Q: What does DFT (r2SCAN) give for Hf2SiGeO8 (I-4m2)?
A: The hole effective mass m_h* harmonically averaged over directions is 2.619 m₀ and the mixing energy relative to HfSiO4 and HfGeO4 in the I41/amd structure is 6.810 meV per atom.

Q: What does DFT (r2SCAN) give for WIrRh (010) (P2_1/m) (4.3 Å thick film)?
A: The DOS within ~0.2 eV of E_F is 0.961 states/eV per atom.

Task: estimate the HSEsol result for the Sb_Ir defect in Ba4IrO6 (R-3c) (1 in every 4 substituted).
Answer: theoretical maximum gap around the Fermi energy 2.223 eV, theoretical occupied-unoccupied gap 0.330 eV, total spin magnetic moment of the cell 2 Bohr magnetons and largest single-site spin moment (m_max) 0.998 Bohr magnetons

Q: What does DFT (r2SCAN) give for the Cl_P defect in zinc-blende GaP (F-43m) (1 in every 16 substituted)?
A: The theoretical maximum gap around the Fermi energy is 1.477 eV and the theoretical occupied-unoccupied gap is 0.000 eV.
Experimentally, undoped GaP (zinc blende, F-43m) has a band gap of 2.34 eV (10 K).

Q: What does OFR2 give for the Va_O^{0} defect (2-fold site) in NaBi2TaO6 (R3) (supercell size: 40 atoms, reference: pure elements) (remark: doubtful: it includes the strain energy of another functional's geometry)?
A: The defect formation enthalpy ΔH_f is 4.85 eV.

Task: estimate the MACE-MPA-0 (machine-learned potential) result for the (101) surface of Ba2Cu3BiO6 (P4/mmm) (11.0 Å film).
Answer: E_surf 0.64 J m-2

Q: What does r2SCAN+D3(BJ) give for the Va_Sb^{0} defect (site 1 of 6) in In5Ga2AsSb6 (Cm) (supercell size: 42 atoms, reference: pure elements) (remark: doubtful)?
A: The defect formation enthalpy ΔH_f is 2.27 eV.

Task: estimate the vdW-DF-cx result for Pd7Cu5 (100) (C2/m) (10.8 Å thick film).
Answer: DOS within ~0.2 eV of E_F 1.295 states/eV per atom

Q: What does r2SCAN+D3(BJ) give for a sheet of NbTeSeI2 (C2/m) (1 layer)?
A: The enthalpy of formation is -0.65 eV per atom.

Q: What does MGGAC give for Y2ZrZn3 (10-10) (P-3m1) (4.2 Å thick film)?
A: The workfunction is 3.13 eV.

Task: estimate the PBEsol+DMFT result for the (110) surface of Ga2V2O7 (C2/m) (4.9 Å film).
Answer: theoretical E_g 0.00 eV

Q: What does DFT (r2SCAN) give for Sb substituting for Te in HgGa2Se2Te2 (C2) (1 in 10)?
A: The total spin magnetic moment of the cell is 1 Bohr magnetons and the largest single-site spin moment (m_max) is 0.316 Bohr magnetons.

Q: What does DFT-PBEsol give for the Co_Al defect in Ti2AlN MAX phase (1 in every 8 substituted)?
A: The DOS within ~0.4 eV of E_F is 0.487 states/eV per atom.

Q: What does LDA (VWN) give for Ag3Cu (10-10) (P6_3/mmc) (9.7 Å thick film)?
A: The DOS within ~0.2 eV of E_F is 0.273 states/eV per atom.

Task: estimate the DFT-PBEsol result for the Ta_Mo defect (next to 2 Mo, 8 Pt and 2 W) in WMoPt2 (Pm) (1 in every 8 substituted).
Answer: energy of substitution -0.54 eV

Q: What does DFT (r2SCAN) give for Cu substituting for Pb (site 2 of 2) in Pb3O4 (Pbam) (1 in 12)?
A: The total spin magnetic moment of the cell is 1 Bohr magnetons and the largest single-site spin moment (m_max) is 0.620 Bohr magnetons.

Task: estimate the DFT (r2SCAN) result for the (11-20) surface of KNaTeBr6 (P312) (14.7 Å film).
Answer: valence band maximum below the vacuum level 6.30 eV

Task: estimate the r2SCAN+SOC result for Na substituting for Ca in CaAgCu4 (F-43m) (1 in 4).
Answer: DOS within ~0.4 eV of E_F 0.334 states/eV per atom

Q: What does hybrid DFT (HSE06) give for a neutral Cu vacancy in NaCu2H2Se2O10 (C2/m) (34-atom cell)?
A: The theoretical maximum gap around the Fermi energy is 2.290 eV, the theoretical occupied-unoccupied gap is 0.451 eV, the total spin magnetic moment of the cell is 1 Bohr magnetons and the largest single-site spin moment (m_max) is 0.387 Bohr magnetons.

Q: What does hybrid DFT (HSE06) give for HfCo6Ga5 (Cmmm)?
A: The magnetization M is 0.46 μB per atom.

Task: estimate the r2SCAN+rVV10 result for the Va_Cl^{0} defect (site 1 of 2) in Na2PbCdCl6 (R3) (cell size N_atoms = 30).
Answer: total spin magnetic moment of the cell 1 Bohr magnetons and largest single-site spin moment (m_max) 0.273 Bohr magnetons

Task: estimate the PBEsol+D3(BJ) result for Ga3Al2As2Sb3 (100) (I-4m2) (8.4 Å thick film) (remark: doubtful: the cells may differ in a second way, such as a distortion that only some of them made, so their differences needn't come from the stated change).
Answer: theoretical minimum direct energy gap 0.685 eV

Task: estimate the DFT (r2SCAN) result for RhAsS (P2_13).
Answer: 50th-percentile optical transition energy 3.409 eV

Q: What does HISS give for Ti4SiC2S (P-6m2)?
A: The DOS within ~0.4 eV of E_F is 0.261 states/eV per atom.